Computed values

crystal	space group	functional	volume [Å³ per atom]	lab value
monoclinic KV$_{2}$SbO$_{8}$	C2/m	r²SCAN	15.9	-
monoclinic Sc$_{5}$GeTe$_{5}$	C2/m	r2SCAN+rVV10	26.2	-
ZrTiSb2	P21	r²SCAN	21.3	-
trigonal ordered NbSe$_{1.5}$S$_{0.5}$	P$\bar{3}$m1	r2SCAN+rVV10	21.4	-
tetragonal LuFe$_{4}$Al$_{8}$	I4/mmm	r²SCAN	14.4	volume 14.77 Å³/atom (diffraction)
MgSn4	P21/c	r²SCAN	28.6	-
orthorhombic MgCu$_{14}$Ga	Amm2	r²SCAN	12.0	-
RbGeSbO5	Pna21	r²SCAN	15.3	volume 15.07 Å³/atom (diffraction)
tetragonal Ca$_{2}$Ni$_{3}$AgAs$_{4}$	P$\bar{4}$m2	r²SCAN	17.3	-
FrVTeO6	Imma	r²SCAN	14.1	-
rhombohedral RbCo$_{2}$MnBr$_{8}$	R$\bar{3}$	r2SCAN+U+rVV10	28.9	-
tetragonal ZrPd$_{2}$Si$_{2}$	I4/mmm	r²SCAN	15.8	-
monoclinic La$_{2}$IrAgZn	P2$_{1}$/m	r²SCAN	24.8	-
triclinic MnInF$_{6}$	P$\bar{1}$	r2SCAN+U	13.5	-
cubic ScMgNiCu	F$\bar{4}$3m	r²SCAN	15.3	-
hexagonal YCo$_{3}$Al$_{2}$	P6/mmm	r²SCAN	14.8	-
SrMn3Br8	R-3m	r2SCAN+U+rVV10	29.3	-
tetragonal CsSrP	P4/nmm	r2SCAN+rVV10	38.1	-
orthorhombic Zr$_{6}$Ru$_{5}$Zn	Immm	r²SCAN	17.5	-
orthorhombic Ba$_{3}$InBi$_{3}$	Cmce	r2SCAN+rVV10	41.9	-
trigonal ScAgAu$_{2}$Ga$_{2}$	P$\bar{3}$m1	r²SCAN	17.7	-
tetragonal Ti$_{2}$RhPt	P4/mmm	r²SCAN	15.1	-
Rb3MgH5	I4/mcm	r²SCAN	21.2	Rb3MgH5 (P4/ncc): volume 22.23 Å³/atom (diffraction)
InGa8	I4/mmm	r²SCAN	18.8	-